First-principles data

Al2ScN3 [P3m1], +3% uniaxial strain along [1-100] | AM05 | direction-averaged hole mass m_h (harmonic mean) 2.547 m_0
ordered NaMg0.5Cd0.5 [P6_3/mmc] | RPBE | E_form 0.00 eV atom⁻¹
rutile lead(IV) oxide, -3% strain along the [001] axis, no transverse cell relaxation | GGA-PBE | wavenumber of the lowest-lying optical phonon at the Brillouin zone centre (negative if imaginary) -47.51 cm-1
Au8 S1 [F-43m], P = 4 GPa | r²SCAN | electronic DOS in a window of about ±0.2 eV centered on the Fermi energy 0.111 states/eV per atom
scheelite-type lead(II) tungstate, P = 6 GPa | GGA-PBE | direction-averaged hole mass m_h (harmonic mean) 1.371 m_0
Ga [Cmce], +2% uniaxial strain along [010] | LDA (remark: without LO-TO splitting) | maximum zone-center phonon frequency (no LO-TO splitting) 241 cm-1; vs experimental value: unstrained Ga (Cmce): highest zone-centre phonon = 246 cm⁻¹ (Raman scattering)
Ruddlesden-Popper strontium orthostannate [I4/mmm], +1% biaxial strain parallel to (001), zero out-of-plane strain | PBEsol+D3 | calculated energy gap 2.50 eV; vs experimental value: unstrained Sr2SnO4 (Cmce): optical gap = 4.6 eV (roughly, at an unstated temperature, by optical absorption)
Ba2 Hg1 O3 [C2/c] | revPBE+D3(BJ) (remark: doubtful) | direction-averaged hole mass m_h (harmonic mean) 2.200 m_0
ordered Si0.5Ge0.25Sn0.25 [Cm], +1% equibiaxial strain in (001) | GGA-PBE | electronic DOS in a window of about ±0.4 eV centered on the Fermi energy 0.087 states/eV per atom | energy difference ΔE with respect to the unstrained lattice 2.291 meV atom⁻¹ | avg. in-plane stress (+ = tension) 1.457 GPa
Al1 In2 N3 [P3m1] | GGA-PBE | calculated energy gap 0.18 eV
Cu1 Nb1 O3 [R-3c], [11-20] axis strained uniaxially by -1% | GGA-PBE | length of lattice vector a 5.223 Å | unit-cell parameter c 14.42 Å | D_calc 6.030 g cm⁻³ | nearest-neighbor distance averaged over all atoms 1.995 Å | smallest first-neighbour distance of oxygen 1.988 Å | longest O–X distance (X = first-shell neighbor) 2.020 Å
Cd1 Hg1 S5 Zn3 [R3m] | GGA-PBEsol | calculated minimum direct band gap 0.758 eV
In4Se3S [P3m1] | PET-MAD-S 1.6+D3(BJ) (machine-learned potential) | elastic stiffness coefficient c44 10.04 GPa
Mo2 S7 Se1 Ta2 [P3m1], in the unit cell of Mo2V2S7Se | r2SCAN+rVV10 (remark: doubtful) | electronic DOS in a window of about ±0.4 eV centered on the Fermi energy 0.326 states/eV per atom
Hg6 S2 Se1 Te3 [Cm], +1% equibiaxial strain in (001) | LDA | longest Se–X distance (X = first-shell neighbor) 2.696 Å | strain along the (001) plane normal -1.230 %
Br1 Ni3 P1 Sb2 [C2], [100] axis strained uniaxially by +2.25% | GGA-PBEsol | length of lattice vector a 11.32 Å | unit-cell parameter b 7.756 Å | unit-cell parameter c 7.901 Å | D_calc 7.284 g cm⁻³ | nearest-neighbor distance averaged over all atoms 2.321 Å | smallest first-neighbour distance of bromine 2.343 Å
rocksalt lithium hydride, +1% equibiaxial strain in (001) | rev-vdW-DF2 | volume per atom 8.1 Å³/atom; vs experimental value: unstrained LiH (Fm-3m): volume = 8.45 Å³/atom (diffraction)
Rb5CuSe3 [P-62m], +2% biaxial strain in the (11-20) plane | GGA-PBEsol | electron effective mass m* 0.21 m_0
TaSbSe5 [P2/m] | MACE-MPA-0 (machine-learned potential) | wavenumber of the lowest-lying optical phonon at the Brillouin zone centre (negative if imaginary) -91.74 cm-1
beta-MoSi2 [P6222] | HSE | calculated energy gap 0.57 eV
Ge1 Li1 O4 V1 [Cmcm] | PBE+U | length of lattice vector a 5.629 Å | unit-cell parameter b 8.570 Å | unit-cell parameter c 6.248 Å
VNbO4 [I-4m2] | GGA-PBE | magnetic moment per atom 0.31 Bohr magnetons per atom
ordered Cd0.2Zn0.8Se [I-4m2], +2.4% equibiaxial strain in (001) | GGA-PBE | strain along the (001) plane normal -2.858 %
C [R-3m], +0.8% biaxial strain in the (0001) plane | GFN1-xTB (tight binding) (remark: without LO-TO splitting) | maximum zone-center phonon frequency (no LO-TO splitting) 1454 cm-1; vs experimental value: unstrained C (diamond, Fd-3m): highest zone-centre phonon = 1332 cm⁻¹ (single crystal, T2g, Raman)